monoclinic MgBeSiC2 [P2/m]
functional: HSEsol
formation energy per atom: -0.1 eV/atom

orthorhombic Hg2S [Cmcm]
functional: r2SCAN+rVV10
formation energy per atom: -0.1 eV/atom

orthorhombic HgCdF4 [Pmc2_1]
functional: hybrid DFT (HSE06)
calculated min. direct gap: 3.54 eV

rhombohedral MgZnTi2O6 [R3]
functional: hybrid DFT (HSE06)
calculated band gap: 5.0 eV

orthorhombic NaTiF4 [Fdd2]
functional: r2SCAN+U
calculated band gap: 1.8 eV

cubic K2ZnPtF6 [Fm-3m]
functional: DFT (r2SCAN)
maximum local magnetic moment: 1.31 μB
saturation magnetic polarisation J_s: 0.00 T
energetic preference for ferromagnetism over the lowest-lying alternative ordering: -31 meV per magnetic atom

RbCuCoF7 [Pc]
functional: r2SCAN+U
cell volume per atom: 14 Å3/atom

tetragonal CsAlTe2 [I4/mcm]
functional: hybrid DFT (HSE06)
calculated band gap: 2.8 eV

monoclinic Li3Ni4CrO8 [C2/m]
functional: DFT (r2SCAN)
formation energy per atom: -1.7 eV/atom

monoclinic FeMoCl6 [P2]
functional: r2SCAN+U+rVV10
cell volume per atom: 22 Å3/atom

monoclinic aluminum selenide (Al2Se3) [Cc]
functional: HSEsol
calculated band gap: 2.9 eV
experiment: band gap 3.1 eV

NaPd2AuSb [P4/nmm]
functional: DFT-PBE
cell volume per atom: 21 Å3/atom

orthorhombic ZnAlSbTe [Pmm2]
functional: HSEsol
formation energy per atom: -0.4 eV/atom

orthorhombic RbPt4Si [Cmcm], ISPIN = 1
functional: DFT (r2SCAN)
cell volume per atom: 20 Å3/atom

zinc-blende cobalt(II) oxide, double counting: following, kelvin: 600
functional: PBEsol+DMFT at 600 K, paramagnetic
paramagnetic DMFT band gap: 2.7 eV
largest long-lived local moment of the paramagnet along a single axis from dynamical mean-field theory: 2.8 μB
largest equal-time local moment along one axis in DMFT: 2.87 μB

monoclinic LiLa4CoO8 [C2/m]
functional: hybrid DFT (HSE06)
magnetic moment: 0.0 Bohr magnetons per atom

trigonal LuAcWO6 [P-31c]
functional: DFT (r2SCAN)
magnetic moment: 0.0 Bohr magnetons per atom

orthorhombic BaTa2Se3S [Cmm2]
functional: r2SCAN+rVV10
calculated band gap: 0.5 eV

tetragonal HgMn(SCN)4 [I-4]
functional: DFT (r2SCAN)
formation energy per atom: 0.1 eV/atom

monoclinic BaSc2OF6 [Pm]
functional: DFT (r2SCAN)
magnetic moment: 0.0 Bohr magnetons per atom

monoclinic Cs2CuHg2O4 [P2/m]
functional: r2SCAN+rVV10
maximum local magnetic moment: 0.59 μB
saturation magnetic polarisation J_s: 0.00 T
energetic preference for ferromagnetism over the lowest-lying alternative ordering: -26.4 meV per magnetic atom

tetragonal Pd3Sb [I-4]
functional: DFT (r2SCAN)
ρ: 10.75 g/cm^3
signed distance to the hull of all other phases (positive above): 52 meV atom⁻¹
cohesive energy of the solid: 4.09 eV/atom
DOS(E_F): 0.33 per eV per atom

trigonal Rb2AgCrCl6 [P-3m1]
functional: r2SCAN+U
maximum local magnetic moment: 2.77 μB
saturation magnetic polarisation J_s: 0.00 T
energetic preference for ferromagnetism over the lowest-lying alternative ordering: -1 meV per magnetic atom

tetragonal Sr2SnSe4 [I4_1/a]
functional: DFT (r2SCAN)
magnetic moment: 0.0 Bohr magnetons per atom

Ca4FeO5 [R-3m]
functional: r2SCAN+U
remark: the magnetic order is undecided
maximum local magnetic moment: 3.54 μB
saturation magnetic polarisation J_s: 0.00 T

Zn2Ni3F12 [R-3]
functional: r2SCAN+U
ρ: 4.67 g/cm^3
signed distance to the hull of all other phases (positive above): 20 meV atom⁻¹

RbCdZrF7 [Cmcm]
functional: PBE0
calculated min. direct gap: 8.23 eV
ρ: 4.28 g/cm^3
signed distance to the hull of all other phases (positive above): -18 meV atom⁻¹

RbCu2O2F [I41md]
functional: hybrid DFT (HSE06)
calculated band gap: 3.5 eV

Pb3Bi2Sn3S9 [R3m]
functional: r2SCAN+rVV10
cell volume per atom: 25 Å3/atom

B3O4F [Fdd2]
functional: DD-r2SCANH
calculated band gap: 11.4 eV

rhombohedral LiFe6Ge4 [R-3m]
functional: DFT (r2SCAN)
maximum local magnetic moment: 2.58 μB
saturation magnetic polarisation J_s: 0.00 T
unsigned degree of spin polarisation at E_F: 0.0 %
energetic preference for ferromagnetism over the lowest-lying alternative ordering: -30 meV per magnetic atom

tetragonal Sc2Mn3Al4 [I4/mmm]
functional: DFT (r2SCAN)
cell volume per atom: 16 Å3/atom